crystal & space group & system & method & remark & result & experiment \\
\hline
lutetium oxide Lu$_{2}$O$_{3}$ & No. 15 & - & HSE & - & calculated E$_{g}$^dir 4.73 eV; density 9.36 g/cm3 & Lu2O3 (Ia-3): band gap = 5.5 eV; Lu2O3 (bcc, Ia-3): density = 9.42 g/cm³ \\
ScTiSbO6 & P42nm & (110) surface & r²SCAN & - & VBM depth below vacuum 7.8 eV & - \\
calcium vanadium oxide Ca$_{5}$VO$_{6}$ & No. 12 & - & r2SCAN+U & - & E$_{form}$ -3.1 eV atom⁻¹ & - \\
strontium rhodium oxide Sr$_{2}$RhO$_{4}$ & No. 142 & - & r²SCAN & the magnetic order is undecided & site magnetic moment (max.) 0.52 Bohr magnetons; saturation magnetisation μ_0M_s 0.12 T; absolute spin polarisation at the Fermi level 100 %; energy of the lowest non-ferromagnetic order relative to the ferromagnetic state 1 meV per magnetic atom & - \\
Hf$_{2}$CN & No. 166 & - & r²SCAN & - & volume 12 A^3/atom & - \\
Rb2Sn2O3 & I213 & carriers: holes & PBEsol, with HSE06's band energies & - & mobility of holes along the most favourable axis, computed using full matrix elements 120 cm²/(V s); hole mobility weighted by the density-of-states effective mass to the power 3/2 21 cm²/(V s); hole transport relaxation time τ$_{h}$ 22 fs; thermopower magnitude at a hole density of 10¹⁸ cm⁻³ from the same model 320 uV/K; ρ$_{acoustic}$/ρ$_{total}$ for holes, to the nearest 5% 0.00 %; density of states effective mass m*$_{d}$ of holes from HSE06 bands 0.31 mₑ & - \\
W7O18(PO4)2 & P321 & - & r2SCAN+U & - & E$_{form}$ -2.2 eV atom⁻¹ & - \\
CaF2 & Fm-3m & (111) surface & r²SCAN & - & VBM depth below vacuum 8.5 eV & CaF2 (Fm-3m): ionisation energy = 11.96 eV (printed as work function, counted from valence band top) \\
zirconium oxide Zr$_{12}$O$_{23}$ & No. 1 & gap: G0W0, wavelength: 230, thickness: 500 & r2SCAN with independent particles and G0W0's gap, at long wavelengths & - & static refractive index in the independent-particle approximation 2.20; long-wavelength birefringence in the independent-particle approximation 0.098 & - \\
U2Mo & P6/mmm & - & r2SCAN+rVV10 & - & net magnetic moment μ 0.0 μB/atom & - \\
thorium molybdenum oxide ThMo$_{2}$O$_{8}$ & No. 164 & - & r²SCAN & - & net magnetic moment μ 0.0 μB/atom & - \\
GeNBr & No. 29 & - & r²SCAN & - & volume 22 A^3/atom & - \\
K4Cu6O5 & P-62c & temperature: 300 & r2SCAN+U & - & lattice thermal conductivity along the most conductive direction at 300 K (BTE, r2SCAN+U) 0.81 W/m-K; orientation-averaged κ$_{ph}$ at 300 K with all elements monoisotopic (Boltzmann transport, r2SCAN with a Hubbard U correction) 0.58 W/m-K; four-phonon contribution to the total scattering rate of heat-carrying phonons at 300 K (BTE, r2SCAN+U) 25.0 %; Λ$_{50}$ (r2SCAN+U phonon BTE, 300 K) 4.3 nm; κ$_{ph}$,a (300 K, r2SCAN+U BTE) 0.46 W/m-K; κ$_{lat}$,b (300 K, BTE, r²SCAN+U) 0.46 W/m-K & - \\
K$_{2}$CdGeSe$_{2}$S$_{2}$ & No. 42 & - & r2SCANh & - & static dielectric constant κ 8 & - \\
GeSiAs & No. 166 & - & r2SCAN+D4 & - & net magnetic moment μ 0.0 μB/atom & - \\
YGe2 & I41/amd & - & GGA-PBEsol & - & E$_{form}$ -0.6 eV atom⁻¹ & - \\
Hf$_{2}$TeO$_{6}$ & No. 14 & - & r2SCAN+D4 & - & volume 12 A^3/atom & - \\
HfTeS & No. 12 & temperature: 600, bands: hse06, doping: 20 & r2SCAN's bands fitted to HSE06's (with spin-orbit coupling) & - & signed HSE06+SOC energy gap of the underlying bands (negative = overlap) 0.00 eV & - \\
Ni$_{2}$(SO$_{4}$)$_{3}$ & No. 148 & - & r2SCAN+U & - & net magnetic moment μ 0.0 μB/atom & - \\
lithium silver telluride Li$_{4}$Ag$_{2}$Te$_{3}$ & No. 164 & - & r2SCAN+D4 with the gap of HSE06, with independent particles & - & optical constant k of the film at 193 nm 2.45; Re(ñ) of the film at 193 nm 1.74 & - \\
barium indium oxide BaIn$_{2}$O$_{4}$ & No. 33 & - & r2SCANh & - & volume 18 A^3/atom & BaIn2O4 (P21/c): volume = 14.68 Å³/atom (diffraction) \\
Sc3InS6 & R3 & - & r²SCAN & - & density 3.42 g/cm3; E$_{hull}$ (compound itself excluded from the hull) 45 meV atom⁻¹; cohesive energy of the solid 5.02 eV atom⁻¹ & - \\
sodium manganese oxide Na$_{2}$MnO$_{2}$ & No. 71 & - & r²SCAN & - & E$_{form}$ -1.7 eV atom⁻¹ & - \\
Mg$_{2}$AsI$_{5}$Br$_{2}$ & No. 2 & - & HSE & - & volume 39 A^3/atom & - \\